Ta2H (I41/amd) by PBEsol -> mean atomic volume 12.5 Å3/atom
rhombohedral GaBP2 (R3m, rhombohedral), [1-100] axis strained uniaxially by +1.5% by rev-vdW-DF2 -> strain energy E_s 2.009 meV per atom, uniaxial stress σ (positive in tension) 2.668 GPa
yavapaiite-type BaGeP2O8 by LDA -> enthalpy of formation -2.63 eV/atom
SrRu2BGe2 (P4/mmm) by PBEsol -> mean atomic volume 16.2 Å3/atom
triclinic Mg2SnGeAsP3 (P1, triclinic) by PBEsol (remark: doubtful) -> static dielectric constant 12.7
monoclinic Ba2BiTaO6 by PBEsol -> lowest Γ-point phonon frequency excluding acoustic modes (imaginary reported as negative) 62.29 cm^-1
Tl2HSCl (P4mm) by LDA -> electron effective mass m* 0.21 m_0
trigonal AlGeO3 (P-31m, trigonal), at p = 2.5 GPa by r2SCAN (remark: without LO-TO splitting) -> highest optical phonon frequency at Γ 834 cm^-1
Mg3SnTe4 (I-42m) by PET-OMAD-S (machine-learned potential) -> enthalpy of formation -0.58 eV/atom
hexagonal TiC (P-6m2, hexagonal) by RPA@r²SCAN -> enthalpy of formation -0.20 eV/atom; vs measured: TiC (Fm-3m): formation enthalpy = -184.5 kJ/mol (298 K)
rhombohedral SrPtZn2 (R3m, rhombohedral) by r²SCAN+SOC -> density of electronic states g(E) within roughly 0.2 eV on either side of the Fermi level 0.446 states/eV per atom, average band velocity magnitude at E_F 6.128 10⁵ m/s
triclinic MgZn3Si4As8 (P1, triclinic) by r2SCAN -> enthalpy of formation -0.30 eV/atom
orthorhombic GeO (Imm2, orthorhombic) by r²SCAN+rVV10 -> lowest Γ-point phonon frequency excluding acoustic modes (imaginary reported as negative) 130.5 cm^-1
C (Fd-3m), -0.5% uniaxial strain along [110] by r2SCAN -> mean atomic volume 5.6 Å3/atom; vs measured: unstrained C (Fd-3m): volume = 5.67 Å³/atom (diffraction)
cubic NaScOsH6 (F-43m, cubic) by r2SCAN -> electron effective mass m* 0.96 m_0
Zr4PdAu (P4/mmm) by PBEsol -> density of electronic states g(E) within roughly 0.2 eV on either side of the Fermi level 0.551 states/eV per atom, Hill shear modulus 49.75 GPa, Young's modulus (Voigt–Reuss–Hill average) 132.8 GPa, elastic constant C11 205.9 GPa, elastic constant C12 86.53 GPa, elastic constant C13 116.6 GPa
hexagonal TiW3CN3 (P-6m2, hexagonal) by PET-OMAD-S (machine-learned potential) -> enthalpy of formation -0.81 eV/atom
high-temperature BaGeO3 by DD-RSH-CAM -> calculated energy band gap 7.55 eV
cubic Cs2NaGaCl6 (Fm-3m, cubic) by PBEsol -> enthalpy of formation -1.72 eV/atom
orthorhombic CdZn3Te3S (Amm2, orthorhombic) by Stillinger-Weber (force field) -> bulk modulus K 59 GPa
trigonal InGaAlSb3 (P3m1, trigonal) by PBEsol -> enthalpy of formation -0.09 eV/atom
monoclinic Nb10CoRh (C2/m, monoclinic), ε_biax = +3% in the (100) plane by WC -> density of electronic states g(E) within roughly 0.4 eV on either side of the Fermi level 0.989 states/eV per atom
orthorhombic WCuAl (Imma, orthorhombic) by EAM (force field) (remark: without LO-TO splitting) -> highest optical phonon frequency at Γ 460 cm^-1
trigonal ZnIr2Sn2 (P-3m1, trigonal) by vdW-DF-cx -> density of electronic states g(E) within roughly 0.2 eV on either side of the Fermi level 0.414 states/eV per atom
rhombohedral Sc2Au3In2 (R-3m, rhombohedral) by HSE06 -> density of electronic states g(E) within roughly 0.2 eV on either side of the Fermi level 0.449 states/eV per atom
monoclinic Ti2Au3 (C2/m, monoclinic) by HSE06 (remark: doubtful) -> enthalpy of formation -0.37 eV/atom
orthorhombic SnCd2Te3 (Pmn2_1, orthorhombic) by HSE06 -> mean atomic volume 39.4 Å3/atom
BaSi (Cmcm) by r2SCAN (remark: without LO-TO splitting) -> highest optical phonon frequency at Γ 329 cm^-1
trigonal Mg5ZnTe6 (P-31m, trigonal), [0001] axis strained uniaxially by +2% by HISS+SOC -> mean atomic volume 26.0 Å3/atom
InZn2 (R-3m) by HSE06 -> calculated energy band gap 0.00 eV
AgGeSeF (P4/nmm) by PBEsol -> lowest Γ-point phonon frequency excluding acoustic modes (imaginary reported as negative) -143.1 cm^-1
Sr4S3Se (Pm-3m) by PET-MAD-S 1.6+D3(BJ) (machine-learned potential) -> enthalpy of formation -2.55 eV/atom